Benchmark for Os2Al3 (I4/mmm)

Lattice constant c. Calculations give 14.17 Å with PBEsol and 14.26 Å with PBE. Measurements give 14.184 Å.

Lattice constant a. Calculations give 3.1 Å with PBEsol and 3.129 Å with PBE. Measurements give 3.106 Å.